Simulation summary

Ge1 Ni1 Pt1 Si1 [Pmn2$_1$], (001) plane strained biaxially by -1.2% by PET-OMat-S (machine-learned potential) => strain energy 2.949 meV atom⁻¹, mean biaxial stress (tension positive) -2.697 GPa
body-centered tetragonal ZnO by GGA-PBEsol => V/N 12.4 Å^3/atom; vs experiment: ZnO (P63mc): volume = 11.80 Å³/atom (diffraction)
Mg1 Ni1 O2 [P3m1] by SevenNet-0 (machine-learned potential) => G$_H$ 72.36 GPa, Young's modulus E in the Hill approximation 187.8 GPa, elastic stiffness constant C$_{11}$ 258.6 GPa, elastic stiffness constant C$_{12}$ 110.1 GPa, elastic stiffness constant C$_{13}$ 101.9 GPa, elastic stiffness constant C$_{33}$ 250.0 GPa
H1 V2 [I4$_1$/amd], (100) plane strained biaxially by -1% by GGA-PBE => V/N 9.5 Å^3/atom
C1 N3 Nb4 [R$\bar{3}$m] by GGA-PBE => electronic density of states near the Fermi level (within about 0.2 eV) 0.426 states/eV per atom
Ga3 In5 Te8 [C2], (100) plane strained biaxially by +0.8% by PET-OMAD-S (machine-learned potential) => V/N 29.8 Å^3/atom
Au1 Li1 [P6$_3$/mmc], using the AuSn cell parameters by GGA-PBE => lowest zone-center optical phonon frequency (negative if imaginary) 60.40 cm-1
Fe [Im$\bar{3}$m], b.c.c. input cell by LDA (remark: doubtful) => spin polarization near the Fermi level 29.93 %
cubic CaTiO$_3$, under an applied pressure of 8 GPa by PBEsol+U => lowest zone-center optical phonon frequency (negative if imaginary) -73.66 cm-1
defect chalcopyrite HgGa2S4 [I-4], +2% uniaxial strain along [001], other dimensions held by GGA-PBEsol => directionally averaged hole effective mass (harmonic mean) 0.385 m0, strain energy 1.420 meV atom⁻¹, uniaxial stress σ (positive in tension) 1.192 GPa
Co6 Fe1 Pt1 [P4/mmm], (110) plane strained biaxially by +0.75% by EAM (force field) => V/N 11.6 Å^3/atom
Sn3ZnO4, sheet, +4.5% biaxial strain in its plane by r2SCAN+rVV10 (remark: doubtful) => valence band maximum below the vacuum level 5.43 eV